monoclinic C3Cl3N3 (C2/c, monoclinic) by SevenNet-0+D3(BJ) (machine-learned potential) → atomic volume 17.4 Å³ per atom [experimental value: C3Cl3N3 (Pmmn): volume = 21.63 Å³/atom (diffraction)]
orthorhombic La2RhPdB2N2 (C222, orthorhombic) by PET-OMat-S (machine-learned potential) → atomic volume 14.4 Å³ per atom
pentaerythritol (C5H12O4) by SevenNet-l3i5+D3(BJ) (machine-learned potential) → atomic volume 7.2 Å³ per atom [experimental value: volume = 7.49 Å³/atom (15 K, diffraction)]
monoclinic Sr3CaMg4O8 (Pm, monoclinic) by r²SCAN → atomic volume 12.9 Å³ per atom
orthorhombic La2CuN3 (Immm, orthorhombic), -1.2% (100) biaxial strain by GGA-PBEsol → atomic volume 14.4 Å³ per atom
Ruddlesden–Popper Sr3Ru2O7 (I4/mmm, tetragonal) by MACE-MPA-0 (machine-learned potential) → atomic volume 13.5 Å³ per atom [experimental value: volume = 12.96 Å³/atom (diffraction)]
tetragonal AgCuAl2Te4 (I-4, tetragonal) by SG4 → atomic volume 28.2 Å³ per atom
Ga10N8AsP (C222) by GGA-PBEsol → atomic volume 13.0 Å³ per atom
tetragonal Al4AsSb3 (I-42m, tetragonal) by GGA-PBEsol → atomic volume 27.4 Å³ per atom
cubic K2ZrTaO6 (Fm-3m, cubic), +2.25% (001) biaxial strain by LDA → atomic volume 13.7 Å³ per atom
In3Al3P2As4 (P3m1) by MACE-MPA-0 (machine-learned potential) → atomic volume 25.3 Å³ per atom
monoclinic ZnN4H8Cl2 (C2/m, monoclinic) by GGA-PBEsol → atomic volume 9.2 Å³ per atom [experimental value: volume = 9.44 Å³/atom (diffraction)]